* Mg1 Mn1 N2 (#166): r2SCAN meta-GGA atomic volume 9.1 Å³/atom
* La2Os (Pnma): revTPSS atomic volume 26.6 Å³/atom
* Fe4 O12 P3 (#9): r²SCAN+U atomic volume 11.9 Å³/atom
* Al1 Hf1 Ni1 (#189): r2SCAN meta-GGA atomic volume 15.4 Å³/atom
* O9 Si3 Y2 (#193): r²SCAN+rVV10 atomic volume 13.2 Å³/atom
* ZnSiSb2 (I-42d): HSE06+D3 atomic volume 26.3 Å³/atom
* BaCaNi3Ge2 (Pmma): r2SCAN meta-GGA atomic volume 20.0 Å³/atom
* CaLa2Te4 (I-42d): HSE06 hybrid DFT atomic volume 32.1 Å³/atom
* ordered CuBSe1.5S0.5 (#5): HSE06 hybrid DFT atomic volume 16.2 Å³/atom
* KAuF4 (potassium tetrafluoroaurate) (#140): r2SCAN meta-GGA atomic volume 17.0 Å³/atom; vs lab value: volume 17.01 Å³/atom (diffraction)
* N4 Y1 Zr3 (#65): r2SCAN meta-GGA atomic volume 12.6 Å³/atom
* agmantinite (Ag2MnSnS4): r2SCAN meta-GGA atomic volume 23.6 Å³/atom
* pyrochlore bismuth zirconate: HSE06 hybrid DFT atomic volume 13.9 Å³/atom
* Ni1 O4 V1 (#12): r²SCAN+U atomic volume 11.1 Å³/atom
* As1 Cl3 F6 H1 O1 P1 (#62): r²SCAN+rVV10 atomic volume 16.4 Å³/atom
* Cd1 O4 Sc2 (#227): r2SCAN meta-GGA atomic volume 13.0 Å³/atom
* As2 Ge1 K2 (#72): r²SCAN+rVV10 atomic volume 30.2 Å³/atom; vs lab value: volume 30.58 Å³/atom (diffraction)
* Al6 Nd1 Ni4 (#187): r2SCAN meta-GGA atomic volume 14.8 Å³/atom
* ordered Mg0.5Zn0.5S (#33): r2SCAN meta-GGA atomic volume 21.1 Å³/atom
* Co1 Mg1 (#227): r2SCAN meta-GGA atomic volume 15.2 Å³/atom; vs lab value: volume 15.57 Å³/atom (diffraction)
* Co1 Ni1 Pt2 (#123): r2SCAN meta-GGA atomic volume 13.2 Å³/atom
* Mg1 N2 Ti1 (#141): r2SCAN meta-GGA atomic volume 9.7 Å³/atom
* Co4 Ga1 Mn3 (#166): r2SCAN meta-GGA atomic volume 11.8 Å³/atom
* B4 Th1 W1 (#65): r2SCAN meta-GGA atomic volume 11.4 Å³/atom
* PbFCl-type strontium fluorochloride: r2SCAN meta-GGA atomic volume 19.8 Å³/atom; vs lab value: volume 19.74 Å³/atom (diffraction)
* Br1 Sb2 Te1 (#166): r²SCAN+rVV10 atomic volume 33.8 Å³/atom
* As2 Cu3 Li2 Na1 (#166): r2SCAN meta-GGA atomic volume 17.1 Å³/atom
* half-Heusler ScPdBi: SCAN atomic volume 22.2 Å³/atom
* F6 V1 Zr1 (#225): r²SCAN+U atomic volume 17.0 Å³/atom; vs lab value: volume 16.74 Å³/atom (diffraction)
* β-ferric oxide: HSE06 hybrid DFT atomic volume 10.3 Å³/atom; vs lab value: Fe2O3 (R-3c): volume 10.06 Å³/atom (diffraction)
* O2 Sn1 V1 (#166): r2SCAN meta-GGA atomic volume 13.5 Å³/atom
* suzukiite (BaVSi2O7): r²SCAN+U atomic volume 13.2 Å³/atom